{"compound": "rhombohedral YAuTe2", "space_group": "R-3m", "method": "HSE06", "theoretical band gap [eV]": 0.7}
{"compound": "C4H8I4Sn", "space_group": "P-421c", "system": "at 1.5 GPa", "method": "DD-RSH-CAM", "theoretical band gap [eV]": 5.3}
{"compound": "rhombohedral HgZn5S4Te2", "space_group": "R3", "method": "HSE06", "theoretical band gap [eV]": 1.6}
{"compound": "WInO4", "space_group": "Cmmm", "system": "+2% uniaxial strain along [010]", "method": "vdW-DF3-opt2", "theoretical band gap [eV]": 0.0}
{"compound": "monoclinic Cu3AgZn2Si2Te8", "space_group": "C2", "system": "under biaxial strain of +0.5% in the (010) plane", "method": "PBEsol", "remark": "doubtful: the gap is so narrow that the bands may be crossed or inverted", "theoretical band gap [eV]": 0.1}
{"compound": "tetragonal Mg2Cu2BiSb", "space_group": "P-4m2", "method": "r2SCAN+SOC", "theoretical band gap [eV]": 0.0}
{"compound": "Cr2PdTe6", "space_group": "P-31m", "system": "-0.5% uniaxial strain along [11-20]", "method": "HSE06", "theoretical band gap [eV]": 0.0}
{"compound": "orthorhombic WCoPt6", "space_group": "Fmmm", "method": "HSE06", "theoretical band gap [eV]": 0.0}
{"compound": "monoclinic tetrafluorosilane", "space_group": "C2/c", "system": "under biaxial strain of +2% in the (001) plane", "method": "DD-r2SCANH", "theoretical band gap [eV]": 15.5}
{"compound": "orthorhombic NbCu3Al", "space_group": "Cmcm", "method": "HSE06", "theoretical band gap [eV]": 0.0}
{"compound": "triclinic HfNb3In2", "space_group": "P1", "system": "under biaxial strain of -3% in the (001) plane", "method": "optB88-vdW", "theoretical band gap [eV]": 0.0}
{"compound": "monoclinic C4H8N2O4", "space_group": "C2/m", "system": "at 2 GPa", "method": "MN12-SX", "theoretical band gap [eV]": 4.5}
{"compound": "tetragonal neptunium diselenide", "space_group": "P4/nmm", "method": "HISS", "theoretical band gap [eV]": 0.0}
{"compound": "C5H10N2NiO8", "space_group": "P-1", "method": "r2SCAN+rVV10", "theoretical band gap [eV]": 3.2}
{"compound": "tetragonal BaSrHfS4", "space_group": "I4mm", "method": "rev-vdW-DF2", "theoretical band gap [eV]": 0.8}
{"compound": "rhombohedral BaNiCl6", "space_group": "R-3m", "system": "at 2 GPa", "method": "HSE06", "theoretical band gap [eV]": 0.9}
{"compound": "trigonal KZnCoH6", "space_group": "P312", "method": "HSE06", "theoretical band gap [eV]": 3.1}
{"compound": "Cu2HgPbSeTe3", "space_group": "Cm", "method": "HSEsol", "theoretical band gap [eV]": 0.0}
{"compound": "trigonal Cu3Nb2S8", "space_group": "P-3m1", "method": "r2SCAN+D3(BJ)", "remark": "doubtful: the gap is so narrow that the bands may be crossed or inverted", "theoretical band gap [eV]": 0.1}
{"compound": "triclinic C14H12O8S4", "space_group": "P-1", "system": "uniaxially strained by -0.5% along [001]", "method": "r2SCAN+D4", "theoretical band gap [eV]": 0.9}
{"compound": "rhombohedral Rb3TaSeTe3", "space_group": "R3m", "method": "PBEsol", "theoretical band gap [eV]": 1.4}
{"compound": "trigonal Mg2TaS3", "space_group": "P-3m1", "method": "WC", "theoretical band gap [eV]": 0.0}
{"compound": "triclinic bismuth orthoniobate", "space_group": "P-1", "system": "under biaxial strain of -0.5% in the (010) plane", "method": "PBEsol", "theoretical band gap [eV]": 2.5, "experimental value": "BiNbO4 (P-1): optical gap = 3.36 eV (at an unstated temperature, by diffuse reflectance, on a polycrystal)"}
{"compound": "cubic W7Ni", "space_group": "Im-3m", "method": "AM05", "theoretical band gap [eV]": 0.0}
{"compound": "triclinic Ni2Pd2Au3In2", "space_group": "P1", "system": "P1 ordered phase", "method": "HSE06", "theoretical band gap [eV]": 0.0}
{"compound": "monoclinic C18H12", "space_group": "C2/c", "method": "HSE06+D3", "theoretical band gap [eV]": 3.2, "experimental value": "optical gap = 3.3 eV (20 K, transmission EELS)"}
{"compound": "trigonal RhSeBr", "space_group": "P3m1", "system": "at the lattice parameters of RhTeBr", "method": "HSE06", "theoretical band gap [eV]": 1.8}
{"compound": "BaPdZn3", "space_group": "Pm-3m", "system": "at 4 GPa", "method": "HSEsol", "theoretical band gap [eV]": 0.0}
{"compound": "monoclinic C3H9ClSi", "space_group": "P21/m", "method": "HSE06+D3", "theoretical band gap [eV]": 7.2}
{"compound": "trigonal Zr3Pt2NiSi3", "space_group": "P3m1", "system": "at the lattice parameters of Ti3Pt2NiSi3", "method": "PBEsol", "theoretical band gap [eV]": 1.0}
{"compound": "tetragonal Ga2SiSe", "space_group": "I-42d", "system": "applied [100]–[001] shear of +1.5%", "method": "HSE06", "theoretical band gap [eV]": 1.7}
{"compound": "tetragonal Ni9GeSb2", "space_group": "P4/mmm", "system": "uniaxially strained by -3% along [001]", "method": "LDA", "theoretical band gap [eV]": 0.0}